DFT results

* 3R-InSe, C_In defect (site 2 of 2), 1 in every 14 substituted: r²SCAN+D3(BJ) calculated widest gap near the Fermi level 0.480 eV, calculated gap between filled and empty levels 0.000 eV [observed: undoped InSe (layered bulk crystal, polytype not specified, R3m): band gap 1.35 eV (optical transmission)]
* tetragonal ordered AgGa0.5Al0.5O2 (I-4, tetragonal), Zn_Ga defect, 1 in every 4 substituted: DFT-r2SCAN substitution energy 2.8 eV
* tetragonal RhCo4 (I4/mmm, tetragonal), (110) surface, 3.6 Å thick layer: DFT-HSE06 (remark: doubtful: the cells may be in different spin or electronic states, so their differences needn't come from the stated change) density of states within about 0.2 eV of the Fermi level 0.315 states/eV per atom, spin polarisation near the Fermi level -18.97 %, largest spin moment on one atom 2.151 μB
* tetragonal Co4CuGa5 (P4/mmm, tetragonal): DFT-r2SCAN lattice constant a 2.872 Å, lattice constant c 14.46 Å, density 9.023 g/cm³, mean distance to the nearest neighbour 2.477 Å, shortest distance between two atoms 2.456 Å
* Ca3Ir2Zn3 (Cmcm), (001) surface, 22.2 Å film: DFT-HSE06 density of states within about 0.2 eV of the Fermi level 0.246 states/eV per atom
* monoclinic NiAgS4 (P2/c, monoclinic), S_Ni⁰ defect, vs. pure elements, 24 atoms/cell: DFT-r2SCAN formation energy 1.9 eV
* cubic Ba3Nb4O12 (Im-3m, cubic), V_O⁰ defect, calculated in a cell of 38 atoms: PBEsol+DMFT largest lasting moment of a d shell in the paramagnet 0.266 μB, largest instantaneous moment of a d shell 1.512 μB
* Ag2HgGeSOTe2 (P1): DFT-PBEsol volume 23 Å³/atom
* trigonal AgAl (P3m1, trigonal), Au_Ag defect (site 3 of 3), x_Au = 8.33%: DFT-PBEsol density of states within about 0.4 eV of the Fermi level 0.287 states/eV per atom
* triclinic BaPtS6 (P-1, triclinic), Pt_S⁰ defect (next to 1 Pt and 1 S), vs. pure elements, 24 atoms/cell: DFT-PBEsol formation energy 1.4 eV
* PtCu3 (I4/mmm), (100) surface, 9.3 Å film: DFT-HSE06 work function 4.7 eV
* triclinic Y2Zr2N3 (P-1, triclinic), V_N⁰ defect (next to 3 Y and 3 Zr), vs. pure elements, 35 atoms/cell: DFT-r2SCAN formation energy 4.5 eV
* tetragonal Li2O (P4_2/mnm, tetragonal): optB88-vdW volume 10 Å³/atom [observed: Li2O (Fm-3m): volume 8.18 Å³/atom (diffraction)]
* orthorhombic NbW2Mo (Immm, orthorhombic), (010) surface, 9.0 Å thick layer: DFT-r2SCAN mean distance to the nearest neighbour 2.692 Å, distance between the film's outermost nuclei 6.773 Å, shortest distance between two atoms 2.650 Å
* Na2ZnSiSe4 (I-4), (100) surface, 10.0 Å film: DFT (LDA) (remark: doubtful: it includes the strain energy of another functional's geometry) surface energy 0.4 J/m2
* orthorhombic Y2LuNi3In3 (Amm2, orthorhombic): DFT-r2SCAN volume 20 Å³/atom
* rhombohedral ordered Cd0.25Zn0.75S0.75Te0.25 (R3m, rhombohedral): DFT (LDA) calculated widest gap near the Fermi level 0.800 eV, calculated gap between filled and empty levels 0.800 eV
* PdCu4Zn5, (110)-oriented slab, thickness ≈ 8 Å, Al substituted for the outermost Zn: WC work function 4.7 eV
* monoclinic ordered InGaS2.5Se0.5 (C2, monoclinic), (100) surface, 4.6 Å thick layer: DFT-HSE06 surface energy 0.3 J/m2
* rhombohedral Li2PbGeCl6 (R3, rhombohedral), Sb_Ge defect, 1 in every 4 substituted: DFT (LDA) net spin moment of the cell 0.998 μB, largest spin moment on one atom 0.294 μB
* tavorite LiNiSO4F, V_Ni⁰ defect (site 2 of 2), calculated in a cell of 32 atoms: DFT-HSE06 (remark: doubtful: a hybrid seldom loses a moment, so this one has probably kept a false state from its start) calculated widest gap near the Fermi level 2.119 eV, calculated gap between filled and empty levels 1.123 eV, net spin moment of the cell 0.000 μB, largest spin moment on one atom 1.786 μB
* delafossite PdCoO2 (R-3m), Hf substituting for Co, 1 in 7: DFT-HSE06 density of states within about 0.4 eV of the Fermi level 0.148 states/eV per atom
* Ba2TiMnSe6, (10-10)-oriented slab, thickness ≈ 12 Å, Te substituted for the outermost Se: DFT-r2SCAN magnetic moment 0.3 μB/atom
* tetragonal In3PAsSb (P-4m2, tetragonal), V_P⁰ defect (site 1 of 2), calculated in a cell of 24 atoms: DFT-r2SCAN (remark: doubtful) net spin moment of the cell 0.333 μB, largest spin moment on one atom 0.029 μB